Simulation summary

[SG4] tetragonal SnHg2SiAs4 in I-4: shear modulus (VRH average) = 25.84 GPa, Hill Young's modulus EH = 67.97 GPa, elastic stiffness coefficient c11 = 85.56 GPa, elastic stiffness coefficient c12 = 49.14 GPa, elastic stiffness coefficient c13 = 50.93 GPa, elastic stiffness coefficient c33 = 79.64 GPa
[PBEsol] Cu3NbS2Te2 in Cmm2: shear modulus (VRH average) = 26.34 GPa, Hill Young's modulus EH = 65.40 GPa, ν (Hill average) = 0.241, polycrystalline longitudinal elastic wave velocity vl = 3.729 km/s, polycrystalline shear wave velocity = 2.177 km/s
[PET-OMAD-S (machine-learned potential)] HfTi4ZrN6 in P4/mmm: shear modulus (VRH average) = 149.8 GPa, Hill Young's modulus EH = 374.4 GPa, elastic stiffness coefficient c11 = 455.2 GPa, elastic stiffness coefficient c12 = 211.0 GPa, elastic stiffness coefficient c13 = 99.83 GPa, elastic stiffness coefficient c33 = 512.6 GPa
[PBEsol] InAlAsBi in P-4m2: shear modulus (VRH average) = 22.03 GPa, Hill Young's modulus EH = 57.47 GPa, elastic stiffness coefficient c11 = 83.25 GPa, elastic stiffness coefficient c12 = 26.38 GPa, elastic stiffness coefficient c13 = 38.02 GPa, elastic stiffness coefficient c33 = 69.89 GPa
[PBEsol] CdHg3S2Te2 in Amm2: shear modulus (VRH average) = 12.89 GPa, Hill Young's modulus EH = 35.56 GPa, ν (Hill average) = 0.380, polycrystalline longitudinal elastic wave velocity vl = 3.029 km/s, polycrystalline shear wave velocity = 1.333 km/s, θD from the mean sound velocity = 144.9 K
[MACE-MPA-0 (machine-learned potential)] cubic GaRhRuGe in F-43m: shear modulus (VRH average) = 62.32 GPa, Hill Young's modulus EH = 170.5 GPa, elastic stiffness coefficient c11 = 311.2 GPa, elastic stiffness coefficient c12 = 166.2 GPa, elastic stiffness coefficient c44 = 56.34 GPa, ν (Hill average) = 0.368
[PET-OMAD-S (machine-learned potential)] orthorhombic HgPb3STe3 in Amm2: shear modulus (VRH average) = 14.58 GPa, Hill Young's modulus EH = 37.60 GPa, ν (Hill average) = 0.289, polycrystalline longitudinal elastic wave velocity vl = 2.466 km/s, polycrystalline shear wave velocity = 1.343 km/s, θD from the mean sound velocity = 140.8 K
[SevenNet-0 (machine-learned potential)] MgGa2Se4 in I-4: shear modulus (VRH average) = 17.43 GPa, Hill Young's modulus EH = 44.53 GPa, elastic stiffness coefficient c11 = 46.06 GPa, elastic stiffness coefficient c12 = 24.01 GPa, elastic stiffness coefficient c13 = 27.24 GPa, elastic stiffness coefficient c33 = 51.70 GPa
[PBEsol] ZnGa2S2Te2 in P1: shear modulus (VRH average) = 24.24 GPa, Hill Young's modulus EH = 60.61 GPa, ν (Hill average) = 0.250, polycrystalline longitudinal elastic wave velocity vl = 3.824 km/s, polycrystalline shear wave velocity = 2.207 km/s, θD from the mean sound velocity = 249.6 K
[PET-MAD-S 1.6 (machine-learned potential)] monoclinic Y2SSe2 in C2/m: shear modulus (VRH average) = 32.95 GPa, Hill Young's modulus EH = 79.49 GPa, ν (Hill average) = 0.206, polycrystalline longitudinal elastic wave velocity vl = 4.491 km/s, polycrystalline shear wave velocity = 2.732 km/s, θD from the mean sound velocity = 297.1 K
[PET-OMat-S (machine-learned potential)] tetragonal Co2NiCu5 in I4/mmm: shear modulus (VRH average) = 55.76 GPa, Hill Young's modulus EH = 149.6 GPa, Γ-point frequency of the computational cell's topmost phonon branch = 273.3 cm⁻¹, Ni3Co–Cu3Co mixing energy (Pm-3m endmembers as reference) = 11.63 meV per atom, ν (Hill average) = 0.342, polycrystalline longitudinal elastic wave velocity vl = 5.096 km/s
[PET-OMat-S (machine-learned potential)] hexagonal In2Ba in P6/mmm: shear modulus (VRH average) = 12.90 GPa, Hill Young's modulus EH = 33.32 GPa, elastic stiffness coefficient c11 = 58.30 GPa, elastic stiffness coefficient c12 = 19.46 GPa, elastic stiffness coefficient c13 = 23.28 GPa, elastic stiffness coefficient c33 = 23.11 GPa
[PET-OMat-S (machine-learned potential)] orthorhombic InMoO4 in Cmmm: shear modulus (VRH average) = 76.50 GPa, Hill Young's modulus EH = 200.5 GPa, ν (Hill average) = 0.310, polycrystalline longitudinal elastic wave velocity vl = 6.758 km/s, polycrystalline shear wave velocity = 3.543 km/s, θD from the mean sound velocity = 508.6 K
[PET-MAD-S 1.6 (machine-learned potential)] monoclinic Zn3Mg3S2TeSe3 in Cm: shear modulus (VRH average) = 22.69 GPa, Hill Young's modulus EH = 59.67 GPa, Γ-point frequency of the computational cell's topmost phonon branch = 358.8 cm⁻¹, Mg3Zn3S2Te4–Mg3Zn3S2Se4 mixing energy (Cm endmembers as reference) = 1.934 meV per atom, ν (Hill average) = 0.315, polycrystalline longitudinal elastic wave velocity vl = 4.594 km/s
[PET-OMat-S (machine-learned potential)] half-Heusler IrTiAs: shear modulus (VRH average) = 48.81 GPa, Hill Young's modulus EH = 132.9 GPa, elastic stiffness coefficient c11 = 203.3 GPa, elastic stiffness coefficient c12 = 138.1 GPa, elastic stiffness coefficient c44 = 63.95 GPa, ν (Hill average) = 0.361
[PBEsol] CdInSbSe in R3m: shear modulus (VRH average) = 18.01 GPa, Hill Young's modulus EH = 47.74 GPa, elastic stiffness coefficient c11 = 74.20 GPa, elastic stiffness coefficient c12 = 33.14 GPa, elastic stiffness coefficient c13 = 29.10 GPa, elastic stiffness coefficient c33 = 78.52 GPa
[MACE-MPA-0 (machine-learned potential)] La6MnZnN2 in I4/mmm: shear modulus (VRH average) = 23.93 GPa, Hill Young's modulus EH = 62.23 GPa, Γ-point frequency of the computational cell's topmost phonon branch = 284.1 cm⁻¹, ν (Hill average) = 0.300, polycrystalline longitudinal elastic wave velocity vl = 3.562 km/s, polycrystalline shear wave velocity = 1.904 km/s
[PET-MAD-S 1.6+D3(BJ) (machine-learned potential)] rhombohedral ordered Cd0.6Zn0.4Te in R3m: shear modulus (VRH average) = 16.42 GPa, Hill Young's modulus EH = 43.71 GPa, elastic stiffness coefficient c11 = 67.67 GPa, elastic stiffness coefficient c12 = 30.35 GPa, elastic stiffness coefficient c13 = 28.12 GPa, elastic stiffness coefficient c33 = 79.34 GPa
[PBEsol] α-Ga2O3: shear modulus (VRH average) = 94.88 GPa, Hill Young's modulus EH = 248.7 GPa, energy per atom referenced to the C2/m structure = 8.68 meV per atom, ν (Hill average) = 0.310, polycrystalline longitudinal elastic wave velocity vl = 7.348 km/s [measured: Ga2O3 (R-3c): Young's modulus = 283.4 GPa (film, (0001) face, nanoindentation); Ga2O3 (β, C2/m): shear modulus = 88 GPa (Voigt average from measured single-crystal stiffnesses), Poisson's ratio = 0.295 (298 K, Voigt average of measured single-crystal stiffnesses)]
[PET-MAD-S 1.6 (machine-learned potential)] tetragonal AlCuMg in I4mm: shear modulus (VRH average) = 32.78 GPa, Hill Young's modulus EH = 85.63 GPa, elastic stiffness coefficient c11 = 104.5 GPa, elastic stiffness coefficient c12 = 52.02 GPa, elastic stiffness coefficient c13 = 67.08 GPa, elastic stiffness coefficient c33 = 81.81 GPa
[PET-OMat-S (machine-learned potential)] cubic Ru4CrV3 in Im-3m: shear modulus (VRH average) = 77.44 GPa, Hill Young's modulus EH = 206.9 GPa, Γ-point frequency of the computational cell's topmost phonon branch = 254.5 cm⁻¹, ν (Hill average) = 0.336, polycrystalline longitudinal elastic wave velocity vl = 5.790 km/s, polycrystalline shear wave velocity = 2.880 km/s
[BEEF-vdW] tetragonal BeK2O2 in I4/mmm: shear modulus (VRH average) = 13.03 GPa, Hill Young's modulus EH = 34.01 GPa, elastic stiffness coefficient c11 = 45.41 GPa, elastic stiffness coefficient c12 = 14.76 GPa, elastic stiffness coefficient c13 = 17.95 GPa
[PET-OMat-S (machine-learned potential)] Fe3RuCu2Al6 in I4mm: shear modulus (VRH average) = 84.61 GPa, Hill Young's modulus EH = 214.1 GPa, Γ-point frequency of the computational cell's topmost phonon branch = 369.3 cm⁻¹, Fe2CuAl3–Ru2CuAl3 mixing energy (P4/mmm endmembers as reference) = 10.85 meV per atom, ν (Hill average) = 0.265, polycrystalline longitudinal elastic wave velocity vl = 6.573 km/s
[MACE-MPA-0 (machine-learned potential)] hexagonal Ga3Zn2La in P6/mmm: shear modulus (VRH average) = 26.65 GPa, Hill Young's modulus EH = 70.58 GPa, elastic stiffness coefficient c11 = 94.77 GPa, elastic stiffness coefficient c12 = 46.08 GPa, elastic stiffness coefficient c13 = 49.29 GPa, elastic stiffness coefficient c33 = 130.1 GPa
[PET-OMat-S (machine-learned potential)] orthorhombic SnMg3K2P4 in C222: shear modulus (VRH average) = 8.60 GPa, Hill Young's modulus EH = 23.12 GPa, ν (Hill average) = 0.343, polycrystalline longitudinal elastic wave velocity vl = 3.821 km/s, polycrystalline shear wave velocity = 1.867 km/s, θD from the mean sound velocity = 209.5 K
[EAM (force field)] monoclinic Al6AgCuTi4 in C2/m (remark: doubtful: it relaxed to a cell whose proportions differ from the given one's by over 8%): shear modulus (VRH average) = 25.80 GPa, Hill Young's modulus EH = 68.85 GPa, Γ-point frequency of the computational cell's topmost phonon branch = 304.6 cm⁻¹, Ti2AgAl3–Ti2CuAl3 mixing energy (Cmmm endmembers as reference) = 3.077 meV per atom, ν (Hill average) = 0.334, polycrystalline longitudinal elastic wave velocity vl = 4.912 km/s
[MACE-MPA-0 (machine-learned potential)] Sn2PbSi5 in Cm: shear modulus (VRH average) = 22.82 GPa, Hill Young's modulus EH = 60.77 GPa, Γ-point frequency of the computational cell's topmost phonon branch = 399.2 cm⁻¹, Sn3Si5–Pb3Si5 mixing energy (Cm endmembers as reference) = 3.059 meV per atom, ν (Hill average) = 0.332, polycrystalline longitudinal elastic wave velocity vl = 4.403 km/s
[PET-OMat-S (machine-learned potential)] tetragonal Al5Pd4Ni in P4/mmm: shear modulus (VRH average) = 53.32 GPa, Hill Young's modulus EH = 143.1 GPa, elastic stiffness coefficient c11 = 189.4 GPa, elastic stiffness coefficient c12 = 126.8 GPa, elastic stiffness coefficient c13 = 134.6 GPa, elastic stiffness coefficient c33 = 183.7 GPa
[PET-OMAD-S (machine-learned potential)] tetragonal TlCaN in P4/nmm: shear modulus (VRH average) = 43.35 GPa, Hill Young's modulus EH = 107.1 GPa, elastic stiffness coefficient c11 = 116.3 GPa, elastic stiffness coefficient c12 = 39.27 GPa, elastic stiffness coefficient c13 = 29.19 GPa, elastic stiffness coefficient c33 = 186.7 GPa
[PBEsol] monoclinic Ga2AlInAsSb3 in Pm: shear modulus (VRH average) = 27.17 GPa, Hill Young's modulus EH = 69.44 GPa, Γ-point frequency of the computational cell's topmost phonon branch = 318.2 cm⁻¹, InAl3AsSb3–InGa3AsSb3 mixing energy (Pm endmembers as reference) = 1.647 meV per atom, ν (Hill average) = 0.278, empirical-model Hv = 4.103 GPa
[SevenNet-0 (machine-learned potential)] tetragonal Ga2InMg9 in P4/mmm: shear modulus (VRH average) = 7.67 GPa, Hill Young's modulus EH = 21.60 GPa, elastic stiffness coefficient c11 = 52.98 GPa, elastic stiffness coefficient c12 = 32.78 GPa, elastic stiffness coefficient c13 = 32.62 GPa, elastic stiffness coefficient c33 = 51.50 GPa
[PET-OMat-S (machine-learned potential)] LaHf2Ga2 in I4/mmm: shear modulus (VRH average) = 27.23 GPa, Hill Young's modulus EH = 72.91 GPa, elastic stiffness coefficient c11 = 95.97 GPa, elastic stiffness coefficient c12 = 54.68 GPa, elastic stiffness coefficient c13 = 66.59 GPa, elastic stiffness coefficient c33 = 123.2 GPa